Calculated properties

Within r²SCAN, aluminum hydride (AlH3) in Fd-3m, cubic is found to have an energy of formation of -0.06 eV per atom. As measured, it has a formation enthalpy of -8.001 kJ/mol (powder, DSC).